{"compound": "NbTa₅N₃", "space_group": "Cm", "method": "DFT (PBEsol)", "V/N [Å^3/atom]": 13.1}
{"compound": "Ga3PO7", "space_group": "R3m", "method": "SevenNet-0 (machine-learned potential)", "V/N [Å^3/atom]": 11.5, "observed": "volume = 10.98 Å³/atom (293 K, diffraction)"}
{"compound": "W₂SSe₃", "space_group": "C2/m", "method": "rev-vdW-DF2", "V/N [Å^3/atom]": 20.0}
{"compound": "NbVO₄", "space_group": "F222", "method": "DFT (PBE)", "V/N [Å^3/atom]": 12.4}